DFT results

carborundum (SiC) [Imm2] (biaxially strained by +0.8% in the (100) plane) was studied in PET-OMat-S (machine-learned potential), where its volume equals 11.2 Å³/atom. As measured, unstrained SiC (R3m) has a volume of 10.33 Å³/atom (diffraction). B1 strontia was studied in DFT-PBEsol (remark: without LO-TO splitting), where its highest zone-center phonon equals 205 cm-1. Measurements on it find a highest zone-centre phonon of 227 cm⁻¹ (infrared dielectric response). Li₂NaF₃ [Immm] was studied in mBEEF (remark: doubtful), where its hole mass (harmonic mean over directions) equals 2.533 m_e. SrCaS2 [R-3m] was studied in DFT (LDA), where its formation energy equals -2.34 eV/atom. Within DFT-PBEsol, ZnHgCd₂Te₄ [Amm2] is found to have a computed band gap of 0.26 eV. Within optPBE-vdW, HZnOF [Pnma] (under +3% shear between [100] and [010]) is found to have a computed smallest direct gap of 2.664 eV. Within DFT (LDA), IrSr₂Ge [R3m] (fixed Sr₂NiGe cell) is found to have a density of states within about 0.2 eV of the Fermi level of 0.870 states/eV per atom and a mean Fermi velocity of 3.428 10⁵ m/s. Li₄LuLa₃O₄ [I4mm] (fixed La₃LuAg₄O₄ cell) was studied in DFT-r2SCAN, where its lowest optical phonon at the zone centre (negative if imaginary) equals -48.72 cm⁻¹.